Computed values

hybrid DFT (HSE06) gives BaPt3Cu2 (space group P6/mmm) an atomic volume of 18.2 Å³/atom.
HSE06+D3 gives C$_{16}$H$_{12}$O$_2$ (space group P2$_1$/c, No. 14) an atomic volume of 9.7 Å³/atom. In the lab, it shows a volume of 9.68 Å³/atom (296 K, diffraction).
PET-OMat-S (machine-learned potential) predicts that NaZn4As3 (space group R-3m) (-1.6% uniaxial strain along [11-20]) has an atomic volume of 21.0 Å³/atom. Measurements on unstrained NaZn4As3 (R-3m) find a volume of 20.61 Å³/atom (200 K, diffraction).
DFT-PBEsol gives TiNb$_4$Pt$_3$ (space group Cmmm, No. 65) an atomic volume of 16.1 Å³/atom.
DFT-PBEsol predicts that Sc$_4$CGa$_2$ (space group I4/mmm, No. 139) has an atomic volume of 18.8 Å³/atom.
PET-OMat-S (machine-learned potential) gives AgRu$_2$Al$_3$In (space group Amm2, No. 38) an atomic volume of 15.8 Å³/atom.
DFT-PBEsol gives MgCd$_2$Sn$_2$Te$_5$ (space group R-3m, No. 166) an atomic volume of 28.4 Å³/atom.
DFT (r2SCAN) predicts that Nb$_3$WFe$_2$ (space group P4/mmm, No. 123) (spins alternating (110) planes) has an atomic volume of 15.4 Å³/atom.
DFT-PBEsol predicts that FeCoNi$_5$ (space group Imm2, No. 44) has an atomic volume of 10.5 Å³/atom.
DFT (r2SCAN) predicts that Sc$_2$In$_2$Al$_3$N$_7$ (space group Cm, No. 8) (-2.4% uniaxial strain along [010]) has an atomic volume of 10.5 Å³/atom.
DFT-PBEsol predicts that Mn$_2$FeAs (space group F-43m, No. 216) (-1% uniaxial strain along [111]) has an atomic volume of 11.1 Å³/atom.
MACE-MPA-0 (machine-learned potential) predicts that Fe$_3$Co$_2$Al$_3$ (space group R3m, No. 160) (at 6 GPa) has an atomic volume of 11.4 Å³/atom.
SOGGA11 gives ordered Cd$_{0.75}$Mg$_{0.25}$S$_{0.5}$Se$_{0.5}$ (space group Cmmm, No. 65) an atomic volume of 21.1 Å³/atom.
DFT-PBEsol gives LaMg$_2$Si$_2$ (space group P-3m1, No. 164) an atomic volume of 24.0 Å³/atom.
DFT-PBEsol predicts that Ba$_2$Ni$_3$PtP$_8$ (space group P-4m2, No. 115) has an atomic volume of 17.7 Å³/atom.
PET-OMAD-S (machine-learned potential) predicts that WMo2 (space group P-1) has an atomic volume of 15.5 Å³/atom.
r2SCAN+D3(BJ) predicts that ZrAs$_2$O$_6$F$_2$ (space group P-3m1, No. 164) (+1.2% uniaxial strain along [0001]) (remark: doubtful: it relaxed to a cell whose proportions differ from the given one's by over 8%) has an atomic volume of 14.7 Å³/atom.
rev-vdW-DF2 predicts that Hf$_3$S$_5$Te (space group P3m1, No. 156) has an atomic volume of 23.2 Å³/atom.
DFT (r2SCAN) predicts that CrB-type VB (space group Cmcm) (-1.5% uniaxial strain along [010]) has an atomic volume of 8.9 Å³/atom. Measurements on unstrained VB (Cmcm) find a volume of 9.16 Å³/atom (295 K, diffraction).
TM predicts that ordered Rb$_{0.5}$K$_{0.5}$ScS$_2$ (space group P-6m2, No. 187) has an atomic volume of 23.3 Å³/atom.
MEAM (force field) gives V$_{11}$Co (space group Immm, No. 71) (+1.2% uniaxial strain along [001]) an atomic volume of 13.5 Å³/atom.
HSE06+D3 gives C$_6$H$_2$F$_4$O$_2$ (space group P2$_1$/c, No. 14) (at 1 GPa) an atomic volume of 10.1 Å³/atom.
HSE06+D3 predicts that C$_4$H$_6$N$_2$Se$_3$ (space group P2$_1$/c, No. 14) has an atomic volume of 13.9 Å³/atom.
DFT-PBEsol gives Cr$_3$Zn$_3$O$_8$ (space group R-3m, No. 166) (spins parallel) an atomic volume of 10.3 Å³/atom.
MACE-MPA-0 (machine-learned potential) gives MgAuSb (space group P6$_3$mc, No. 186) an atomic volume of 23.4 Å³/atom.
DFT-PBEsol predicts that TiCoSi (space group Pnma, No. 62) has an atomic volume of 12.6 Å³/atom.
r2SCAN+D3(BJ) predicts that C4H7I2NS2 (space group Cc) has an atomic volume of 14.9 Å³/atom. Measurements on C4H7I2NS2 (Cc) find a volume of 15.58 Å³/atom (293 K, diffraction).
OFR2 gives Sc2N3 (space group P-3m1) an atomic volume of 11.5 Å³/atom.
MS0 predicts that BaAg2AlSe4 (space group I-42m) has an atomic volume of 26.1 Å³/atom.
MACE-MPA-0 (machine-learned potential) gives Ti$_5$Al$_4$ (space group I4/mmm, No. 139) an atomic volume of 16.3 Å³/atom.
DFT-PBEsol predicts that Cr2AlC (space group R3m) has an atomic volume of 10.8 Å³/atom.
HSEsol predicts that Gd$_3$S$_2$F$_4$ (space group I4/mmm, No. 139) has an atomic volume of 16.1 Å³/atom.